formula & space group & system & lab value & functional & result \\
\hline
tetragonal actinium oxybromide & No. 129 & - & volume = 22.62 Å³/atom (diffraction) & GGA-PBEsol & average volume per atom 22.5 A^3/atom \\
(0001)-oriented trigonal Cu₂HfP₂ surface & No. 164 & 12.1 Å film & - & vdW-DF2 & N(E) within ~0.2 eV of EF 0.151 states/eV per atom \\
tetragonal TbFe₄Al₈ & No. 139 & neutral H interstitial, 26-atom cell, from the pure elements & - & GGA-PBEsol & E_f -0.26 eV \\
MgIr2O6 & P42/mnm & - & - & vdW-DF3-opt1 & N(E) within ~0.4 eV of EF 0.511 states/eV per atom \\